DFT results

According to HSE12s, MgYCu4 (F-43m, No. 216) (remark: without LO-TO splitting) has a top zone-centre optical mode of 233 cm^-1.
In experiments on unstrained VS2 (P-3m1), the highest zone-centre phonon is 390 cm⁻¹ (powder, 5 K, far-infrared absorption in a CsI pellet). According to r2SCAN+D3(BJ), VS2 (R3m, No. 160) (-3.6% uniaxial strain along [1-100], other dimensions held) (remark: without LO-TO splitting) has a top zone-centre optical mode of 457 cm^-1.
According to r²SCAN, ordered MgSe0.4Te0.6 (I-4m2, No. 119) (+1.6% uniaxial strain along [001]) (remark: without LO-TO splitting) has a top zone-centre optical mode of 305 cm^-1.
According to PBEsol, YPdZnGe2 (I-4m2, No. 119) (remark: without LO-TO splitting) has a top zone-centre optical mode of 280 cm^-1.
According to PET-OMat-S+D3(BJ) (machine-learned potential), HgP2 (Pna2_1, No. 33) (remark: without LO-TO splitting) has a top zone-centre optical mode of 468 cm^-1.
According to r²SCAN, ordered GaSb0.75P0.25 (P-43m, No. 215) (-3% uniaxial strain along [111]) (remark: without LO-TO splitting) has a top zone-centre optical mode of 329 cm^-1.
According to HSE06, B19 TiAu martensite (remark: without LO-TO splitting) has a top zone-centre optical mode of 225 cm^-1.
According to r²SCAN, LaPt3Al2 (P6/mmm, No. 191) (+2.25% shear strain between [0001] and [11-20]) (remark: without LO-TO splitting) has a top zone-centre optical mode of 372 cm^-1.
At the PET-MAD-S 1.6 (machine-learned potential) level, Hf2AlSi2 (Immm, No. 71) (+1.6% biaxial strain in the (010) plane) (remark: without LO-TO splitting) shows a top zone-centre optical mode of 444 cm^-1.
According to PBEsol, Na2SiGeH6 (Pm, No. 6) (remark: without LO-TO splitting) has a top zone-centre optical mode of 1842 cm^-1.
According to MACE-MPA-0+D3(BJ) (machine-learned potential), Cd4SnTe5 (R3m, No. 160) (on the lattice of Cd4ZnTe5) (remark: without LO-TO splitting) has a top zone-centre optical mode of 175 cm^-1.
At the GFN1-xTB (tight binding) level, Ga3Al2As4Sb (Imm2, No. 44) (remark: without LO-TO splitting) shows a top zone-centre optical mode of 360 cm^-1.
At the PBEsol level, ScPOTeSe2 (P1) (on the lattice of AlPOTeSe2) (remark: without LO-TO splitting) shows a top zone-centre optical mode of 884 cm^-1.
At the HSE06 level, ordered AlAs0.2Sb0.8 (R3m, No. 160) (+3% uniaxial strain along [1-100]) (remark: without LO-TO splitting) shows a top zone-centre optical mode of 360 cm^-1.
At the MACE-MPA-0 (machine-learned potential) level, Ag2Au (I4/mmm, No. 139) (+1% biaxial strain in the (001) plane) (remark: without LO-TO splitting) shows a top zone-centre optical mode of 134 cm^-1.
According to r²SCAN, TaRu3 (P6_3/mmc, No. 194) (remark: without LO-TO splitting) has a top zone-centre optical mode of 230 cm^-1.
According to HSE06, B2 CoAl (+3.6% shear strain between [110] and [001]) (remark: without LO-TO splitting) has a top zone-centre optical mode of 369 cm^-1.
At the PBEsol+D3(BJ) level, KNaCu2Se2 (P-3m1) (remark: without LO-TO splitting) shows a top zone-centre optical mode of 227 cm^-1.
At the r²SCAN level, Ga3AlPSb3 (Cm, No. 8) (remark: without LO-TO splitting) shows a top zone-centre optical mode of 388 cm^-1.
According to r²SCAN, SrTiBr6 (R-3m) (remark: without LO-TO splitting) has a top zone-centre optical mode of 269 cm^-1.
According to r²SCAN, VRh (P2/m, No. 10) (remark: without LO-TO splitting) has a top zone-centre optical mode of 294 cm^-1.
According to PBEsol, BaSr4O5 (C2/m) (remark: without LO-TO splitting) has a top zone-centre optical mode of 403 cm^-1.
According to HSE06, Pt4Cu (I4/m) (remark: without LO-TO splitting) has a top zone-centre optical mode of 187 cm^-1.
According to PBEsol, ScCu4Cd (F-43m, No. 216) (+2.4% biaxial strain in the (110) plane) (remark: without LO-TO splitting) has a top zone-centre optical mode of 299 cm^-1.